r2SCAN gives Al4 Cu1 Pt2 in R-3m, no. 166 an a-axis lattice constant of 4.222 angstrom, a lattice constant c of 20.55 angstrom, a volumetric mass density of 8.821 g/cm3 and a mean nearest-neighbor separation of 2.541 angstrom.

r2SCAN+D3(BJ)-ATM gives C10H5ClO3 in P-1, no. 2 (at 4 GPa) a mean atomic volume of 9 Å³ per atom. When C10H5ClO3 (P-1) at ambient pressure is measured, the volume is 11.05 Å³/atom (100 K, diffraction).

PBEsol gives Ba3MnSb2O6 in P-3m1 (at 9 GPa) a net magnetic moment μ of 0.3 Bohr magnetons per atom.

r2SCAN predicts that Ag1 Pt6 Zr1 in P4/mmm, no. 123 ((001) plane strained biaxially by -1.2%) has a lattice strain Δd/d0 of the (001) planes of 1.502 %.

r2SCAN predicts that Au12 Cu1 Zn3 in Im-3m, no. 229 (under biaxial strain of +2.4% in the (001) plane, other dimensions fixed) has a ⟨σ∥⟩ (tension positive) of 6.277 GPa.

PBEsol gives In1 Mg4 Pt3 in P4/mmm, no. 123 a mean atomic volume of 17 Å³ per atom.

LDA gives Co4 P4 S1 Se3 in R3, no. 146 a theoretical smallest direct gap of 1.199 eV.

PET-OMat-S (machine-learned potential) predicts that NbSn in P213 has a mean atomic volume of 21 Å³ per atom.